First-principles data

According to PBEsol, hcp Ag in P63/mmc has a unit-cell parameter a of 2.871 Å, a lattice parameter c of 4.679 Å, a ρ of 10.73 g/cm³ and a mean distance to the closest neighbouring atom of 2.867 Å. Measurements on it find a = 2.93, c = 4.79 Å (diffraction). Measurements on Ag (cubic close-packed, Fm-3m) find a density of 10.5 g/cm³.
According to PBEsol, the vanadium tungsten silicide VWSi4 in #123 has a unit-cell parameter a of 3.158 Å, a lattice parameter c of 7.784 Å, a ρ of 7.426 g/cm³ and a mean distance to the closest neighbouring atom of 2.540 Å.
At the PBEsol level, intermetallic NaHg2 in #191 shows a unit-cell parameter a of 5.052 Å, a lattice parameter c of 3.185 Å, a ρ of 10.01 g/cm³ and a mean distance to the closest neighbouring atom of 3.006 Å. Experimentally, it has a = 5.029, c = 3.23 Å (modified AlB2 type) and a density of 9.94 g/cm³ (modified AlB2 type).
According to PBEsol, the lanthanum cobalt boride LaCo2B2 in #139 (+3% axial strain in the [001] direction) has a unit-cell parameter a of 3.535 Å, a lattice parameter c of 10.44 Å, a ρ of 7.087 g/cm³, a mean distance to the closest neighbouring atom of 2.184 Å, a shortest La–neighbor distance in the first coordination shell of 3.049 Å and a longest center-to-vertex distance in the La coordination polyhedron of 3.535 Å. When unstrained LaCo2B2 (I4/mmm) is measured, a = 3.616, c = 10.215 Å (powder, X-ray diffraction).
According to PBEsol, hexagonal lanthanum oxysulfide in #164 (at a pressure of 2 GPa) has a unit-cell parameter a of 3.998 Å, a lattice parameter c of 6.830 Å, a ρ of 6.004 g/cm³, a mean distance to the closest neighbouring atom of 2.512 Å, a shortest La–neighbor distance in the first coordination shell of 2.393 Å and a longest center-to-vertex distance in the La coordination polyhedron of 2.395 Å. Experimentally, La2O2S (Ce2O2S type, P-3m1) at ambient pressure has a = 4.052, c = 6.941 Å. Experimentally, La2O2S (hexagonal, P-3m1) at ambient pressure has a density of 5.75 g/cm³.
At the PBEsol level, rocksalt barium sulfide in #225 shows a unit-cell parameter a of 6.331 Å, a ρ of 4.433 g/cm³, a mean distance to the closest neighbouring atom of 3.166 Å and a mean interatomic distance between sulfur and its 6 nearest neighbouring atoms of 3.166 Å. Measurements on BaS (Fm-3m) find a = 6.39 Å (rock salt) and a density of 4.25 g/cm³ (given as specific gravity).
At the PBEsol level, intermetallic AuIn2 in #225 (at a pressure of 1 GPa) shows a unit-cell parameter a of 6.496 Å, a ρ of 10.34 g/cm³, a mean distance to the closest neighbouring atom of 2.813 Å, a shortest In–neighbor distance in the first coordination shell of 2.813 Å, a longest center-to-vertex distance in the In coordination polyhedron of 2.813 Å and a relative volume change of -1.255 %. In the lab, AuIn2 (Fm-3m) at ambient pressure shows a density of 10.3 g/cm³. In the lab, AuIn2 (fluorite, Fm-3m) at ambient pressure shows a = 6.502 Å.
According to PBEsol, rocksalt titanium carbide (at a pressure of 3 GPa) has a unit-cell parameter a of 4.278 Å, a ρ of 5.081 g/cm³, a mean distance to the closest neighbouring atom of 2.139 Å, a shortest C–neighbor distance in the first coordination shell of 2.139 Å, a longest center-to-vertex distance in the C coordination polyhedron of 2.139 Å and a relative volume change of -1.089 %. In experiments on TiC (Fm-3m) at ambient pressure, a = 4.32 Å. In experiments on TiC (face centered cubic, Fm-3m) at ambient pressure, the density is 4.92 g/cm³.
According to PBEsol, intermetallic NiCu2Al in #216 has a unit-cell parameter a of 5.701 Å, a ρ of 7.629 g/cm³ and a mean distance to the closest neighbouring atom of 2.468 Å.
According to PBEsol, Cu in Fm-3m has a unit-cell parameter a of 3.563 Å, a ρ of 9.333 g/cm³ and a mean distance to the closest neighbouring atom of 2.519 Å. Measurements on it find a = 3.61 Å (fcc, 298 K) and a density of 8.9 g/cm³ (fcc).
According to PBEsol, tantalum (Ta) in #229 (at a pressure of 4.5 GPa) has a unit-cell parameter a of 3.259 Å, a ρ of 17.36 g/cm³, a mean distance to the closest neighbouring atom of 2.822 Å, a shortest Ta–neighbor distance in the first coordination shell of 2.822 Å, a longest center-to-vertex distance in the Ta coordination polyhedron of 2.822 Å and a relative volume change of -2.025 %. Experiment gives Ta (Im-3m) at ambient pressure a density of 16.6 g/cm³ (bulk). Experiment gives Ta (cubic, Im-3m) at ambient pressure a = 3.3 Å.
At the PBEsol level, intermetallic RuNiAl2 in #225 shows a unit-cell parameter a of 5.841 Å, a ρ of 7.123 g/cm³ and a mean distance to the closest neighbouring atom of 2.529 Å.
At the r2SCAN level, CaC2-type lanthanum dicarbide shows a unit-cell parameter a of 3.954 Å, a lattice parameter c of 6.575 Å, a ρ of 5.264 g/cm³ and a mean distance to the closest neighbouring atom of 1.739 Å. When it is measured, a = 3.934, c = 6.572 Å (CaC2 type, 297 K, neutron diffraction) and the density is 5290 kg/m³ (CaC2 type).
According to PBEsol, zincblende zinc selenide (biaxially strained by +1% in the (111) plane) has a unit-cell parameter a of 5.656 Å, a ρ of 5.300 g/cm³, a mean distance to the closest neighbouring atom of 2.441 Å, a shortest Se–neighbor distance in the first coordination shell of 2.441 Å, a longest center-to-vertex distance in the Se coordination polyhedron of 2.452 Å and a strain component in the direction normal to (111) of -0.653 %. Experiment gives unstrained ZnSe (F-43m) a density of 5.27 g/cm³ (Irtran 4). Experiment gives unstrained ZnSe (cubic, F-43m) a = 5.667 Å.
According to PBEsol, rocksalt lithium fluoride (at a pressure of 4.5 GPa) has a unit-cell parameter a of 3.942 Å, a ρ of 2.812 g/cm³, a mean distance to the closest neighbouring atom of 1.971 Å, a shortest F–neighbor distance in the first coordination shell of 1.971 Å, a longest center-to-vertex distance in the F coordination polyhedron of 1.971 Å and a relative volume change of -5.272 %. Experimentally, LiF (Fm-3m) at ambient pressure has a = 4.02 Å and a density of 2.6 g/cm³ (single crystal, 293 K).
According to PBEsol, wurtzite ZnO in P63mc (at 6 GPa) has a unit-cell parameter a of 3.191 Å, a lattice parameter c of 5.151 Å, a ρ of 5.949 g/cm³, a mean distance to the closest neighbouring atom of 1.945 Å, a shortest Zn–neighbor distance in the first coordination shell of 1.945 Å and a longest center-to-vertex distance in the Zn coordination polyhedron of 1.952 Å. When ZnO (hexagonal (6mm), P63mc) at ambient pressure is measured, the density is 5.68 g/cm³ (single crystal). When ZnO (wurtzite, P63mc) at ambient pressure is measured, a = 3.249, c = 5.207 Å (298 K, natural zincite).